DFT results

We ran r2SCAN+rVV10 on HfSnPtS6 (hafnium tin platinum sulfide) in No. 156 and found that its volume is 21 Å³ per atom.
We ran vdW-DF-cx on TaMo3Au2 in Amm2 and found that its volume is 16 Å³ per atom.
We ran GFN1-xTB (tight binding) on InGaN2 (indium gallium nitride) in No. 122 and found that its volume is 15 Å³ per atom.
We ran r2SCAN+D3(BJ) on ZrVI6 (zirconium vanadium iodide) in No. 162 (4 GPa) (remark: not the ground state) and found that its volume is 32 Å³ per atom.
We ran MS0 on TiTaMoRu intermetallic in No. 99 and found that its volume is 16 Å³ per atom.
We ran r2SCAN meta-GGA on V6Mo3ZnRu2 intermetallic in No. 71 and found that its volume is 14 Å³ per atom.
When V6WPt intermetallic in No. 139 is calculated with r2SCAN+D3(BJ)+SOC, the volume is 13 Å³ per atom.
When YAlSe3 (yttrium aluminum selenide) in No. 156 is calculated with MACE-MPA-0+D3(BJ) (machine-learned potential), the volume is 26 Å³ per atom.
When Co2Si (cobalt silicide) in No. 194 is calculated with r2SCAN meta-GGA, the volume is 10 Å³ per atom. As measured, Co2Si (Pnma) has a volume of 10.89 Å³/atom (diffraction).
When Ga4NAs3 in No. 38 is calculated with r2SCAN+D3(BJ), the volume is 19 Å³ per atom.
We ran DFT-LDA on CdSc2ZrO in P4/mmm and found that its volume is 17 Å³ per atom.
When Ga2Al3P4As in Imm2 (+2.4% biaxial strain in the (010) plane) is calculated with SevenNet-0 (machine-learned potential), the volume is 22 Å³ per atom.